First-principles data

crystal, symmetry, system, method, remark, result, measured
Ta₃CoGa₂C, Fd3̄m, -, GGA-PBE, -, formation energy -0.50 eV/atom, -
SnGeSSe, Pm, -, rev-vdW-DF2, -, shortest distance from Se to its first shell of neighbours 2.616 Å; longest distance from Se to its first shell of neighbours 2.809 Å, -
ordered Ba₀.₅Sr₀.₅TiO₃, Fm3̄m, "(111) biaxial strain, ε = -1%", rigid-ion Morse (force field), -, volume 12.3 Å³/atom, -
BaCaF2Cl2, R-3m, on the lattice of BaSrF2Cl2, GGA-PBE, -, mean distance to the nearest neighbour 2.813 Å; mean distance from the Ca site to its 6 nearest neighbours 2.611 Å, -
MoReS₃Se, Pm, "ε_biax = +3% in the (001) plane, all other strains zero", GGA-PBE, -, computed band gap 0.00 eV, -
HfGeO4, Cmmm, -, MS2, -, computed band gap 2.05 eV, -
Co₃Sn₃Si, Cm, "(001) biaxial strain, ε = -1%", PET-OMAD-S (machine-learned potential), -, "energy relative to the unstrained cell 1.859 meV/atom; mean in-plane stress, positive in tension -1.881 GPa", -
CoNi₄Si₁₀, I4/m, external pressure of 10 GPa, r²SCAN, -, density of states within about 0.4 eV of the Fermi level 0.163 states/eV per atom, -
ordered Mg₀.₇₅Cd₀.₂₅O, Cm, -, r²SCAN, -, computed smallest direct gap 2.076 eV, -
In3GaTe4, -, "sheet, +1.5% biaxial strain in its plane", BLYP, -, mean electron effective mass 0.14 m_e, -
wurtzite InSb, P63mc, +1% biaxial strain in the (10-10) plane, PET-MAD-S 1.6 (machine-learned potential), -, "energy relative to the unstrained cell 1.957 meV/atom; mean in-plane stress, positive in tension 0.842 GPa", -
TiPtSiGe, Pmn2₁, [100] axis strained uniaxially by +2%, r²SCAN, "doubtful: the average over energy may be far from the value at the Fermi level itself, and can even change the other way", density of states within about 0.2 eV of the Fermi level 0.348 states/eV per atom, -
MoFe₂B₄, Immm, -, GGA-PBEsol, -, longest distance from Mo to its first shell of neighbours 2.451 Å, -
Ti₃NiSi₄, Pmm2, external pressure of 8 GPa, LDA, -, density of states within about 0.2 eV of the Fermi level 0.564 states/eV per atom, -
CuAu-type NaBi, -, external pressure of 0.5 GPa, GGA-PBEsol, -, volume 27.4 Å³/atom, -
Y₂PbSnO₆, R32, -, MACE-MPA-0+D3(BJ) (machine-learned potential), -, lowest optical phonon at the zone centre (negative if imaginary) -172.4 cm⁻¹, -
GaAlO₃, Cm, "(001) biaxial strain, ε = +0.8%", vdW-DF-C09, -, computed band gap 2.78 eV, "GaAlO3 (alloy, R-3c): band gap 6.45 eV (film, XPS energy-loss onset)"
ordered Ba₀.₅Ca₀.₅TiO₃, P4/mmm, -, GGA-PBEsol, -, volume 12.0 Å³/atom, -
Ga₂AlP₃, P3m1, "P3m1-ordered, unlike-pair fraction 33%", GGA-PBEsol, -, computed band gap 1.34 eV, -
MnSnSe₃, R3, [0001] axis strained uniaxially by -1%, GGA-PBEsol, -, density of states within about 0.2 eV of the Fermi level 0.409 states/eV per atom; spin polarisation near the Fermi level 11.51 %; largest spin moment on one atom 3.854 μB, -
wurtzite BSb, -, -, PET-OMat-S (machine-learned potential), -, volume 18.3 Å³/atom, -
CuScO₂, R3m, fixed CuGaO₂ cell, SevenNet-l3i5 (machine-learned potential), without LO-TO splitting, highest zone-center phonon frequency 568 cm-1, -
ScCu₂GaO₄, P3̄m1, -, GGA-PBE, -, bulk modulus 140 GPa, -
Ru2PtNi, P4/mmm, +2.4% uniaxial strain along [100], GGA-PBE, -, volume 13.8 Å³/atom, -
ordered Ga₀.₅Al₀.₅N, P3m1, -, MACE-MPA-0 (machine-learned potential), -, volume 11.2 Å³/atom, -
PdFeGaAl, P4mm, -, GGA-PBEsol, -, volume 12.7 Å³/atom, -
CuPt-ordered InP₀.₅As₀.₅, R3m, -, PET-OMat-S (machine-learned potential), -, bulk modulus 53 GPa, -
cubic InAs, F4̄3m, "(110) biaxial strain, ε = +2.25%", SevenNet-l3i5 (machine-learned potential), -, volume 30.5 Å³/atom, unstrained InAs (F-43m): volume 27.79 Å³/atom (diffraction)
ordered Si₂.₅Ge₀.₅C₂, R3m, -, r2SCAN+rVV10, -, density of states within about 0.2 eV of the Fermi level 0.203 states/eV per atom, -
Hf4AlN3, P63/mmc, -, MACE-MPA-0 (machine-learned potential), -, lowest optical phonon at the zone centre (negative if imaginary) 36.20 cm⁻¹, -
FeCoSi₄, R3̄m, -, GGA-PBE, -, volume 12.9 Å³/atom, -
BaSn3O4, Cm, -, r2SCAN+rVV10, -, formation energy -1.66 eV/atom, -